First-principles data

With HSE06, we obtain for RhSrGe3 (I4mm) a theoretical band gap of 0.00 eV.

Calculations on Cr3W2Si (Amm2) with HSE06 yield a theoretical band gap of 0.00 eV.

Calculations on ordered Hf3Te0.5Se1.5 (Amm2) (+1.5% biaxial strain in the (001) plane) with LDA yield a theoretical band gap of 0.00 eV.

Calculations on Au2Hg2Sc2TeS5 (P1) with HSE06 yield a theoretical band gap of 2.29 eV.

Calculations on P (P2/m) with HSE06+D3(BJ) yield a theoretical band gap of 0.00 eV. As measured, P (black phosphorus (orthorhombic), Cmce) has a band gap of 0.33 eV (4.4 K, scanning tunneling spectroscopy).

With AM05, we obtain for Ga12Ru3Fe (Amm2) a theoretical band gap of 0.33 eV.

Calculations on Hf3SeS4Te (P1) with HSE06+D3 yield a theoretical band gap of 1.28 eV.

With PBEsol, we obtain for ordered In0.5Ga0.5Bi (Pmm2) a theoretical band gap of 0.00 eV.